Ba₂LaRuO₆ (R3̄, No. 148), +2% uniaxial strain along [11-20], other dimensions held by r2SCAN meta-GGA (remark: not the ground state) → maximum site-projected spin moment 1.826 Bohr magnetons, E_strain 3.665 meV atom⁻¹, uniaxial stress (+ tensile, − compressive) 3.776 GPa; vs measured: unstrained Ba2LaRuO6 (P-1): ordered moment = 1.96 μB (powder, for Ru, neutron diffraction)
NiSnF₆ (R3̄, No. 148), at 2.5 GPa by DFT (PBEsol) → maximum site-projected spin moment 1.683 Bohr magnetons
Sr₄ZnCuO₆ (C2/m, No. 12) by AM05 → maximum site-projected spin moment 0.438 Bohr magnetons
Bi₂CrAlO₆ (R3, No. 146), on the lattice of Bi2CrGaO6 by B3PW91 → maximum site-projected spin moment 2.829 Bohr magnetons
VTe₂ (P6̄m2, No. 187), +1% biaxial strain in the (0001) plane by HSE06 hybrid DFT → maximum site-projected spin moment 1.488 Bohr magnetons
VOCl (C2/m, No. 12) by HSE06+D3(BJ) → maximum site-projected spin moment 1.611 Bohr magnetons; vs measured: VOCl (orthorhombic, Pmmn): ordered moment = 1.48 μB (for V, 4 K)
LiFeF₆ (R3̄, No. 148), +1.8% shear strain between [0001] and [11-20] by PBEsol0 → maximum site-projected spin moment 2.550 Bohr magnetons, E_strain 0.223 meV atom⁻¹, σ_shear 0.332 GPa
RbErTe₂ (R3̄m, No. 166) by HISS → maximum site-projected spin moment 3.013 Bohr magnetons
VS₂ (P6₃mc, No. 186) by HSE06 hybrid DFT → maximum site-projected spin moment 1.097 Bohr magnetons
FeAuF₆ (R3̄, No. 148), on the lattice of RuAuF6 by vdW-DF-C09 → maximum site-projected spin moment 3.667 Bohr magnetons
Cs2MoOBr5 (I4mm) by HSE06 hybrid DFT → maximum site-projected spin moment 0.480 Bohr magnetons
Sr₂MnWO₆ (I4/m, No. 87) by HSE06 hybrid DFT (remark: not the ground state) → maximum site-projected spin moment 4.389 Bohr magnetons; vs measured: Sr2MnWO6 (P21/c): ordered moment = 4.54 μB (for Mn, 2.4 K, neutron powder diffraction)
MgMnC₂O₆ (R3̄, No. 148), -1.5% biaxial strain in the (10-10) plane, other dimensions held by HSE06 hybrid DFT → maximum site-projected spin moment 4.478 Bohr magnetons, E_strain 3.656 meV atom⁻¹, average in-plane stress (tensile positive) -4.105 GPa
Cs₂MoF₅ (P4/mmm, No. 123), +0.75% biaxial strain in the (001) plane by r2SCAN meta-GGA (remark: not the ground state) → maximum site-projected spin moment 1.948 Bohr magnetons, E_strain 0.294 meV atom⁻¹, average in-plane stress (tensile positive) 0.271 GPa
MnAlF₅ (Immm, No. 71), +1.6% biaxial strain in the (100) plane by HSE06 hybrid DFT → maximum site-projected spin moment 4.445 Bohr magnetons, E_strain 4.370 meV atom⁻¹, average in-plane stress (tensile positive) 3.446 GPa; vs measured: unstrained MnAlF5 (phase not stated): ordered moment = 4.05 μB (for Mn, 1.2 K)
RbCoF6 (R-3m), on the lattice of RbIrF6 by r2SCAN+rVV10 → maximum site-projected spin moment 1.462 Bohr magnetons
NiGa₂S₄ (C2/m, No. 12), -1.5% uniaxial strain along [010] by HSE06 hybrid DFT → maximum site-projected spin moment 1.553 Bohr magnetons
ilmenite NiTiO3 (R-3), -0.5% uniaxial strain along [0001] by SCAN+rVV10 (remark: not the ground state) → maximum site-projected spin moment 1.664 Bohr magnetons; vs measured: unstrained NiTiO3 (R-3): ordered moment = 2.25 μB (for Ni)
NaTbO2 (I41/amd), +1% biaxial strain in the (001) plane by PBEsol+U → maximum site-projected spin moment 5.889 Bohr magnetons
Bi₂CrInO₆ (R3, No. 146) by HSE06 hybrid DFT → maximum site-projected spin moment 2.616 Bohr magnetons
Rb₂MoF₄Br₂ (I4/mmm, No. 139) by HSE06 hybrid DFT → maximum site-projected spin moment 1.214 Bohr magnetons
MnTe (Cmc2₁, No. 36), +2.4% biaxial strain in the (100) plane, other dimensions held by AM05+U → maximum site-projected spin moment 4.487 Bohr magnetons; vs measured: unstrained MnTe (NiAs type, P63/mmc): ordered moment = 5 μB (for Mn)
Ba₂V₃O₉ (P2₁, No. 4) by HSE12 → maximum site-projected spin moment 0.788 Bohr magnetons
MnAl2Te4 (I-42m) by r2SCAN meta-GGA → maximum site-projected spin moment 4.489 Bohr magnetons